DFT results

vdW-DF-C09 run on h-BN (P63/mmc), -3% uniaxial strain along [1-100] finished: volume per atom = 8.4 Å³/atom [experiment: unstrained BN (P63/mmc): volume 9.04 Å³/atom (diffraction)]